Computed values

crystal; symmetry; system; method; remark; result; experimental value
silver antimony sulfide; I41/amd, no. 141; -; PET-OMat-S (machine-learned potential); -; formation energy from the elements -0.13 eV per atom; AgSbS2 (phase not stated): formation enthalpy = -103 kJ/mol (298 K, EMF)
NiSbO2; C2221, no. 20; no spin; LDA; doubtful: it includes the strain energy of another functional's geometry; total energy relative to the FM-initialised calculation 9.83 meV per Ni atom; -
PbInScCl6; P312, no. 149; -; HSE06; -; "unit-cell edge length a 7.126 Å; unit cell dimension c 6.767 Å; density 3.235 g cm⁻³; mean nearest-neighbour distance 2.632 Å; minimum first-shell coordination distance d_min of Sc 2.505 Å; longest Sc bond length in the first coordination shell 2.505 Å"; -
ZnHg2MgTe4; P-4m2, no. 115; -1% uniaxial strain along [001]; HSE06; -; mean ε_trans 0.385 %; -
CuHg6; R-3m, no. 166; -; r²SCAN; -; V/N 22.9 A^3/atom; -
Ru2PtPdNi4; Pmm2; -; MACE-MPA-0 (machine-learned potential); -; V/N 13.0 A^3/atom; -
Zn2BeSe2Te; P3m1, no. 156; +1.5% biaxial strain in the (10-10) plane; HSE06; -; V/N 23.3 A^3/atom; -
V2Sr3Se7; I4/mmm, no. 139; -; BEEF-vdW; -; "near-Fermi-level density of states (DOS, window half-width ≈ 0.4 eV) 0.597 states/eV per atom; spin polarization around the Fermi energy 68.57 %; largest local magnetic moment (spin contribution) 1.241 μ_B"; -
Nb2CrFe3; P63/mmc; -; PET-OMat-S (machine-learned potential); -; formation energy from the elements -0.11 eV per atom; -
As2S2Se; R-3m, no. 166; -; rev-vdW-DF2; -; V/N 21.3 A^3/atom; -
RhGe2; Fm-3m; -; PET-MAD-S 1.6 (machine-learned potential); -; formation energy from the elements -0.29 eV per atom; -
CuAg2Co; P4/mmm, no. 123; -; PBEsol; -; "second-order elastic constant C33 173.4 GPa; second-order elastic constant C44 74.45 GPa; largest local magnetic moment (spin contribution) 1.742 μ_B; Poisson's ratio (Hill) 0.349; polycrystalline P-wave velocity 4.584 km s⁻¹; speed of sound (shear waves, polycrystal) 2.207 km s⁻¹"; -
AgLi2F3; P-3m1, no. 164; -; PBEsol; -; V/N 9.8 A^3/atom; -
D019 trititanium aluminide; -; -; SevenNet-0 (machine-learned potential); -; V/N 16.6 A^3/atom; volume = 16.72 Å³/atom (300 K, diffraction)
Fe5Ge2; C2/m, no. 12; spins ferromagnetic; PBEsol; -; computed E_gap 0.00 eV; -
Ti2SiMoC4; P3m1, no. 156; -2% biaxial strain in the (0001) plane; HSE06; -; near-Fermi-level density of states (DOS, window half-width ≈ 0.4 eV) 0.246 states/eV per atom; -